DFT results

Pt (Fm-3m, No. 225) by LDA (VWN) -> electronic DOS in a window of about ±0.4 eV centered on the Fermi energy 1.490 states/eV per atom, free-carrier plasma energy averaged over all directions 8.904 eV, directionally averaged resistivity–mean free path product 3.438 10⁻¹⁶ Ω m²; vs measured: plasma energy = 5.15 eV (Drude fit by eye to infrared optical constants)
WNbSe2Te2 (P3m1, No. 156) by PBE+D3(BJ) (remark: doubtful) -> electronic DOS in a window of about ±0.4 eV centered on the Fermi energy 0.453 states/eV per atom
Pb4GeCSn2 (P3m1), 1 + 1 superlattice by GGA-PBEsol -> electronic DOS in a window of about ±0.4 eV centered on the Fermi energy 0.446 states/eV per atom
Co (Fm-3m, No. 225) by AM05 -> electronic DOS in a window of about ±0.4 eV centered on the Fermi energy 1.107 states/eV per atom, spin polarisation in the vicinity of the Fermi level -70.49 %, maximum local spin moment 1.752 Bohr magnetons; vs measured: Co (cubic close-packed (fcc), nanocrystalline, Fm-3m): ordered moment = 1.8 μB (film, 21.6 nm, for Co, 300 K, SQUID magnetometry)
intermetallic TcNi (P4/mmm, No. 123), superlattice, 1/1 stacking by GGA-PBE -> electronic DOS in a window of about ±0.4 eV centered on the Fermi energy 1.202 states/eV per atom, free-carrier plasma energy averaged over all directions 7.102 eV, unscreened plasma energy in the basal plane 7.429 eV, c-axis Drude plasma frequency 6.398 eV, directionally averaged resistivity–mean free path product 4.670 10⁻¹⁶ Ω m², ρλ figure of merit for basal-plane transport 4.518 10⁻¹⁶ Ω m²
K2La2BiSb (Imm2), 1 + 1 superlattice by GGA-PBEsol -> electronic DOS in a window of about ±0.4 eV centered on the Fermi energy 0.677 states/eV per atom
intermetallic SrPt2 (Fd-3m, No. 227) by vdW-DF2 (remark: doubtful) -> electronic DOS in a window of about ±0.4 eV centered on the Fermi energy 0.539 states/eV per atom
Mn2Cd2AsPI2 (P3m1), 2 + 2 superlattice by GGA-PBE (remark: doubtful: differences from other cells or methods may come from unequal k-meshes, smearings or other settings) -> electronic DOS in a window of about ±0.4 eV centered on the Fermi energy 0.455 states/eV per atom, spin polarisation in the vicinity of the Fermi level -13.56 %, maximum local spin moment 3.893 Bohr magnetons